Q: What does r²SCAN give for Ca₂CuGe₂ (space group C2/m, no. 12)?
A: The cell volume per atom is 21.2 Å3/atom.

Q: What does r²SCAN give for åkermanite (dicalcium magnesium disilicate)?
A: The cell volume per atom is 12.7 Å3/atom.
When it is measured, the volume is 12.81 Å³/atom (300 K, diffraction).

Q: What does r²SCAN give for Ga₂GeS (space group I4̄2d, no. 122)?
A: The cell volume per atom is 22.1 Å3/atom.

Task: estimate the r²SCAN result for ZnInPS (space group R3m).
Answer: cell volume per atom 22.9 Å3/atom

Task: estimate the r²SCAN result for MnNi₂ (space group I4₁/amd, no. 141).
Answer: cell volume per atom 11.5 Å3/atom

Task: estimate the r²SCAN result for Mg₃Ag₇Hg₂ (space group C2/m, no. 12).
Answer: cell volume per atom 18.2 Å3/atom

Task: estimate the r²SCAN result for cubic spinel zinc germanate.
Answer: cell volume per atom 10.3 Å3/atom
Measurements on Zn2GeO4 (R-3) find a volume of 13.41 Å³/atom (diffraction).

Q: What does r2SCAN+U give for NiTiTeO₆ (space group P3̄1c, no. 163)?
A: The cell volume per atom is 10.9 Å3/atom.

Q: What does r2SCANh give for TlCu₂TaS₄ (space group Ama2, no. 40)?
A: The cell volume per atom is 23.8 Å3/atom.
Measurements on TlCu2TaS4 (Ama2) find a volume of 23.07 Å³/atom (diffraction).

Task: estimate the r2SCAN+U result for ZnV₃O₈ (space group Iba2, no. 45).
Answer: cell volume per atom 12.3 Å3/atom
Measurements on it find a volume of 12.44 Å³/atom (diffraction).

Task: estimate the r²SCAN result for tricalcium disilicate (Ca₃Si₂O₇) (space group P2₁/c, no. 14).
Answer: cell volume per atom 13.4 Å3/atom
In experiments on Ca3Si2O7 (P21/c), the volume is 13.35 Å³/atom (diffraction).

Task: estimate the r2SCAN+rVV10 result for Sn₃Te₂S (space group P3̄m1, no. 164).
Answer: cell volume per atom 29.0 Å3/atom

Q: What does r²SCAN give for Sr2FeN2 (space group C2/m)?
A: The cell volume per atom is 18.3 Å3/atom.

Task: estimate the r²SCAN result for Hf2Zr6Pd3Ag (space group P4/mmm).
Answer: cell volume per atom 20.2 Å3/atom

Task: estimate the r2SCAN+U result for DyVO₃ (space group Pnma, no. 62).
Answer: cell volume per atom 11.2 Å3/atom

Q: What does r²SCAN give for Fe₇Al₁₂ (space group P1̄, no. 2)?
A: The cell volume per atom is 13.5 Å3/atom.

Task: estimate the GGA-PBEsol result for La₃Si₂ (space group P4/mbm, no. 127).
Answer: cell volume per atom 26.8 Å3/atom

Q: What does r2SCAN+U give for SrBiFeTiO6 (space group Pc)?
A: The cell volume per atom is 12.2 Å3/atom.

Q: What does optB86b-vdW give for HfAg (space group P4/nmm)?
A: The cell volume per atom is 19.1 Å3/atom.

Q: What does r²SCAN give for Mn₇PdN₂ (space group P4/mmm, no. 123)?
A: The cell volume per atom is 12.6 Å3/atom.

Q: What does r²SCAN give for Hf₆NiGa₂ (space group P6̄2m, no. 189)?
A: The cell volume per atom is 19.2 Å3/atom.

Task: estimate the r²SCAN result for ZrTiSi₂ (space group Pmn2₁, no. 31).
Answer: cell volume per atom 16.2 Å3/atom

Q: What does r2SCAN+rVV10 give for SrPrMgRuO₆ (space group Pc, no. 7)?
A: The cell volume per atom is 12.0 Å3/atom.

Q: What does HSE give for LaBO3 (space group Pnma)?
A: The cell volume per atom is 12.4 Å3/atom.
When it is measured, the volume is 12.52 Å³/atom (diffraction).